We ran SevenNet-l3i5 (machine-learned potential) on HfSc2CaO6 (R32, no. 155) and found that its volume is 12.5 Å³ per atom.
We ran SevenNet-l3i5 (machine-learned potential) on Ga3ScMg2O8 (R-3m, no. 166) and found that its ΔHf is -2.40 eV/atom.
When SiRu (phase not stated) is measured, the formation enthalpy is -84.098 kJ/mol, or -0.43581 eV/atom. When CsCl-type SiRu is calculated with DFT-PBEsol, the ΔHf is -0.69 eV/atom.
We ran DFT-r2SCAN on SnSrNa2S4 (I-42m, no. 121) and found that its mh* (harmonic average over directions) is 1.301 mₑ.
Measurements on InN (P63mc) find a Vickers hardness of 11.2 GPa and a Debye temperature of 660 K (298 K). Measurements on InN (P63mc) find a C44 of 55 GPa (film, grazing-incidence inelastic x-ray scattering). When wurtzite InN is calculated with GFN1-xTB (tight binding), the C44 is 22.87 GPa, the Poisson's ratio νH in the Hill approximation is 0.335, the calculated Vickers hardness (empirical relation) is 4.313 GPa, the longitudinal wave velocity of the polycrystalline aggregate is 4.325 km s⁻¹, the polycrystalline transverse sound velocity is 2.156 km s⁻¹ and the Debye characteristic temperature from elastic data is 277.9 K.
We ran DFT-r2SCAN on PtIrNbW (Pmm2, no. 25) (lattice fixed to that of WMoIrPt) and found that its average nearest-neighbor distance ⟨dNN⟩ is 2.724 Å and its average distance from the Nb site to its 12 nearest neighbors is 2.771 Å.
We ran revPBE on Pt6Nb7 (R-3m, no. 166) and found that its density of electronic states g(E) within roughly 0.4 eV on either side of the Fermi level is 0.830 states/eV per atom.
We ran DFT-PBEsol on ZnSiO3 (Ibam, no. 72) (+1.5% strain applied along the [100] axis) and found that its mh* (harmonic average over directions) is 1.639 mₑ, its total energy per atom referenced to zero strain is 0.459 meV atom⁻¹ and its σ (uniaxial, tension positive) is 0.685 GPa.
We ran PBE0 on Hf2CaBaO6 (P4/mmm, no. 123) (under an applied pressure of 5 GPa) and found that its computed lowest direct band-gap energy E_dir is 6.277 eV.
We ran optB88-vdW on LiCuIn2Te4 (I-4) (+3% biaxial strain in the (001) plane) and found that its electron effective mass is 0.09 mₑ.
We ran MACE-MPA-0 (machine-learned potential) on SiGe (P3m1) and found that its volume is 21.8 Å³ per atom.
When WSeTe (P-3m1, no. 164) is calculated with r²SCAN+rVV10, the volume is 23.2 Å³ per atom.
In the lab, AgInSe2 (chalcopyrite, I-42d) shows a band gap of 1.24 eV. We ran optB88-vdW on AgInSe2 (R-3m) and found that its computed energy gap is 0.00 eV.
We ran HSE06@PBE on Rb2PdF6 (Fm-3m) (-2% biaxial strain in the (001) plane) and found that its computed lowest direct band-gap energy E_dir is 4.442 eV.
When Sn3CuAu2 (C2/m, no. 12) is calculated with DFT-PBEsol, the density of electronic states g(E) within roughly 0.4 eV on either side of the Fermi level is 0.355 states/eV per atom.
When AlInN2 (P3m1, no. 156) ((11-20) plane strained biaxially by +2%) is calculated with DFT-PBEsol, the volume is 13.2 Å³ per atom.
When PdIrMn6 (P-6m2, no. 187) (+0.8% strain applied along the [0001] axis) is calculated with DFT-PBE, the a is 5.185 Å, the lattice parameter c is 4.062 Å, the mass density is 11.03 g/cc, the average nearest-neighbor distance ⟨dNN⟩ is 2.429 Å, the shortest bond length from Ir to its first coordination sphere is 2.596 Å and the maximum distance from Ir to its first-shell neighbors is 2.598 Å.
We ran DFT-PBE on Pb3SnGe4 (P3m1, no. 156) and found that its volume is 32.5 Å³ per atom.
We ran DFT (LDA) on ZrCr4Nb3N8 (R3m) (at 10 GPa) and found that its volume is 9.1 Å³ per atom.
We ran PET-MAD-S 1.6 (machine-learned potential) on GeScInSe4 (I-4m2) and found that its volume is 24.2 Å³ per atom.
We ran DFT-PBEsol on Zr2FeKO6 (Amm2, no. 38) (remark: not the ground state) and found that its volume is 14.0 Å³ per atom.
In experiments on TaN (phase not stated), the bulk modulus is 288 GPa. When delta-TaN (Fm-3m, no. 225) is calculated with DFT-PBE, the bulk elastic modulus is 334 GPa.
We ran PET-MAD-S 1.6 (machine-learned potential) on ZrTaAl2 (P3m1) and found that its lowest optical-branch frequency at the BZ center (negative for an imaginary mode) is -30.75 cm⁻¹.
When geikielite (TiMgO3) (R-3, no. 148) (-3% [11-20] uniaxial strain, lateral dimensions fixed) is calculated with DFT-PBE (remark: doubtful), the mh* (harmonic average over directions) is 1.732 mₑ.
When L10 PtPd is calculated with DFT-PBEsol, the volume is 14.7 Å³ per atom.
When MoWO6 (Pmma, no. 51) is calculated with rSCAN (remark: doubtful), the mh* (harmonic average over directions) is 1.627 mₑ.
We ran DFT-PBEsol on AlInO3 (R3c, no. 161) ((11-20) plane strained biaxially by +3%) and found that its a is 5.244 Å, its lattice parameter c is 13.78 Å, its mass density is 5.914 g/cc, its average nearest-neighbor distance ⟨dNN⟩ is 1.948 Å, its shortest bond length from O to its first coordination sphere is 1.889 Å and its maximum distance from O to its first-shell neighbors is 2.303 Å.
When ZrHfN2 (P4/mmm, no. 123) (+1% strain applied along the [100] axis) is calculated with PBEsol+SOC, the density of electronic states g(E) within roughly 0.2 eV on either side of the Fermi level is 0.310 states/eV per atom and the average vF is 9.919 10⁵ m/s.
When δ-TiH2 is calculated with DFT-r2SCAN, the density of electronic states g(E) within roughly 0.2 eV on either side of the Fermi level is 0.556 states/eV per atom and the average vF is 1.950 10⁵ m/s.
We ran DFT-r2SCAN on Re3B (Cmcm, no. 63) ((001) plane strained biaxially by -1.5%) and found that its density of electronic states g(E) within roughly 0.2 eV on either side of the Fermi level is 0.539 states/eV per atom and its avg. in-plane stress (+ = tension) is -9.098 GPa.
When MgCd2ZnO4 (Pm) (+3.6% biaxial strain in the (001) plane, other dimensions held) is calculated with DFT-PBEsol, the average nearest-neighbor distance ⟨dNN⟩ is 2.060 Å, the shortest bond length from O to its first coordination sphere is 1.992 Å and the maximum distance from O to its first-shell neighbors is 2.255 Å.
We ran DFT-PBEsol on Pd6GeSi2 (P-6, no. 174) ((0001) plane strained biaxially by +3%) and found that its total energy per atom referenced to zero strain is 8.568 meV atom⁻¹ and its avg. in-plane stress (+ = tension) is 2.985 GPa.